* sodium chromium fluoride NaCr2F6 (P1, #1): r²SCAN+U (remark: the magnetic order is undecided) maximum atomic magnetic moment μ_max 3.08 μB, μ0M 0.00 T, E(lowest non-FM order) − E(FM) -1 meV per magnetic atom
* manganese iron carbide Mn5FeC3 (Cm, #8): r2SCAN maximum atomic magnetic moment μ_max 2.55 μB, μ0M 1.89 T, abs(P(EF)) 35 %, E(lowest non-FM order) − E(FM) 33 meV per magnetic atom
* MoO11PU2 (I-4m2, #119): r2SCAN (remark: the magnetic order is undecided) maximum atomic magnetic moment μ_max 0.38 μB, μ0M 0.04 T, abs(P(EF)) 100 %, E(lowest non-FM order) − E(FM) 0.0 meV per magnetic atom
* strontium iron arsenide Sr2Fe3As4 (Ccce, #68): r2SCAN maximum atomic magnetic moment μ_max 2.88 μB, μ0M 0.15 T, abs(P(EF)) 24 %, E(lowest non-FM order) − E(FM) -233.3 meV per magnetic atom
* titanium vanadium fluoride TiVF7 (Imma, #74): r²SCAN+U maximum atomic magnetic moment μ_max 1.53 μB, μ0M 0.00 T, E(lowest non-FM order) − E(FM) -6.7 meV per magnetic atom
* gadolinium indium oxide Gd3InO6 (C2/m, #12): r2SCAN maximum atomic magnetic moment μ_max 6.84 μB, μ0M 0.00 T, E(lowest non-FM order) − E(FM) -3 meV per magnetic atom
* iron vanadium molybdenum oxide FeVMoO7 (Cc, #9): r²SCAN+U maximum atomic magnetic moment μ_max 3.98 μB, μ0M 0.00 T, E(lowest non-FM order) − E(FM) -3 meV per magnetic atom [experiment: FeVMoO7 (P-1): ordered moment 4 μB (for Fe, at 4 K, by neutron diffraction)]
* NiMnCr2O6 (R3): r²SCAN+U maximum atomic magnetic moment μ_max 2.74 μB, μ0M 0.85 T, E(lowest non-FM order) − E(FM) -25 meV per magnetic atom
* sodium manganese oxide Na8MnO (P-3m1, #164): r2SCAN maximum atomic magnetic moment μ_max 3.98 μB, μ0M 0.00 T, abs(P(EF)) 0.0 %, E(lowest non-FM order) − E(FM) -97 meV per magnetic atom
* Cs2Li2MgCrTe4 (C2/m): r2SCAN maximum atomic magnetic moment μ_max 3.68 μB
* barium iron zirconium oxide Ba2FeZrO6 (Fm-3m, #225): r²SCAN+U maximum atomic magnetic moment μ_max 3.64 μB, μ0M 0.00 T, abs(P(EF)) 0.0 %, E(lowest non-FM order) − E(FM) -9.5 meV per magnetic atom
* barium cobalt oxide BaCoO2 (I-42d, #122): r²SCAN+U maximum atomic magnetic moment μ_max 2.45 μB, μ0M 0.00 T, E(lowest non-FM order) − E(FM) -20.8 meV per magnetic atom
* calcium zirconium cobalt silicide CaZrCoSi (Pmc21, #26): r2SCAN maximum atomic magnetic moment μ_max 1.27 μB, μ0M 0.00 T, abs(P(EF)) 0.0 %, E(lowest non-FM order) − E(FM) -26 meV per magnetic atom
* UCu2Sn (P63/mmc): PBE maximum atomic magnetic moment μ_max 2.05 μB, μ0M 0.00 T, abs(P(EF)) 0.0 %, E(lowest non-FM order) − E(FM) -70 meV per magnetic atom
* aluminum chromium vanadium telluride AlCrVTe4 (Pmc21, #26): r2SCAN (remark: the magnetic order is undecided) maximum atomic magnetic moment μ_max 3.20 μB, μ0M 0.18 T, E(lowest non-FM order) − E(FM) -12.1 meV per magnetic atom
* Br2CrF2 (Cmmm, #65): r²SCAN+rVV10 maximum atomic magnetic moment μ_max 2.39 μB, μ0M 0.00 T, E(lowest non-FM order) − E(FM) -14 meV per magnetic atom
* Cs2ZnMnF6 (Fm-3m): r2SCAN maximum atomic magnetic moment μ_max 4.30 μB, μ0M 0.00 T, E(lowest non-FM order) − E(FM) -3 meV per magnetic atom
* manganese vanadium rhenium oxide Mn2VReO6 (P21/c, #14): r2SCAN maximum atomic magnetic moment μ_max 4.05 μB, μ0M 0.68 T, abs(P(EF)) 100 %, E(lowest non-FM order) − E(FM) 8.4 meV per magnetic atom
* Fe4Rb2S3Se3 (Pm, #6): HSE06 maximum atomic magnetic moment μ_max 3.50 μB, μ0M 0.00 T, E(lowest non-FM order) − E(FM) -332 meV per magnetic atom
* Co12Pt3In (Im-3m): r2SCAN maximum atomic magnetic moment μ_max 2.02 μB, μ0M 1.38 T, abs(P(EF)) 73 %, E(lowest non-FM order) − E(FM) 202.2 meV per magnetic atom
* Tl2Fe3S4 (Ibam): r2SCAN maximum atomic magnetic moment μ_max 3.23 μB, μ0M 0.00 T, E(lowest non-FM order) − E(FM) -133 meV per magnetic atom
* Ta-Ni compound TaNi3 (Pm-3m, #221): r2SCAN maximum atomic magnetic moment μ_max 0.16 μB, μ0M 0.19 T, abs(P(EF)) 65 %, E(lowest non-FM order) − E(FM) 2 meV per magnetic atom
* iridium vanadium oxide IrVO4 (P21, #4): r2SCAN maximum atomic magnetic moment μ_max 0.91 μB, μ0M 0.00 T
* orthorhombic NdNiO3: r²SCAN+U (remark: 4f moments left out) maximum atomic magnetic moment μ_max 1.42 μB, μ0M 0.21 T, abs(P(EF)) 100 %, E(lowest non-FM order) − E(FM) 37 meV per magnetic atom [experiment: ordered moment 2 μB (perovskite, for Nd, 0.2 K, large-moment Nd site)]
* strontium manganese oxide Sr4MnO5 (R-3m, #166): r²SCAN+U (remark: the magnetic order is undecided) maximum atomic magnetic moment μ_max 4.41 μB, μ0M 0.37 T, E(lowest non-FM order) − E(FM) 0.0 meV per magnetic atom
* Y-Os-Cd-Zn compound Y6OsCdZn (Immm, #71): r2SCAN maximum atomic magnetic moment μ_max 0.06 μB, μ0M 0.03 T, abs(P(EF)) 1 %, E(lowest non-FM order) − E(FM) 2 meV per magnetic atom
* lithium vanadium sulfide LiV3S6 (P-1, #2): r2SCAN maximum atomic magnetic moment μ_max 1.28 μB, μ0M 0.00 T, abs(P(EF)) 0.0 %
* uranium rhodium germanide U3Rh4Ge4 (Immm, #71): PBEsol maximum atomic magnetic moment μ_max 1.76 μB, μ0M 0.00 T, abs(P(EF)) 0.0 %, E(lowest non-FM order) − E(FM) -5 meV per magnetic atom
* BFeMnO4 (Pnma, #62): r²SCAN+U maximum atomic magnetic moment μ_max 4.13 μB, μ0M 0.00 T, E(lowest non-FM order) − E(FM) -80 meV per magnetic atom
* double perovskite IrLu2NiO6: r²SCAN+U maximum atomic magnetic moment μ_max 1.64 μB, μ0M 0.11 T, E(lowest non-FM order) − E(FM) 18 meV per magnetic atom
* cesium iron gold oxide CsFe2AuO5 (Cmme, #67): r²SCAN+U maximum atomic magnetic moment μ_max 3.61 μB, μ0M 0.00 T, E(lowest non-FM order) − E(FM) -326 meV per magnetic atom
* B2EuF6O (P1, #1): r²SCAN+rVV10 (remark: the magnetic order is undecided) maximum atomic magnetic moment μ_max 6.81 μB, μ0M 0.75 T, E(lowest non-FM order) − E(FM) 0.0 meV per magnetic atom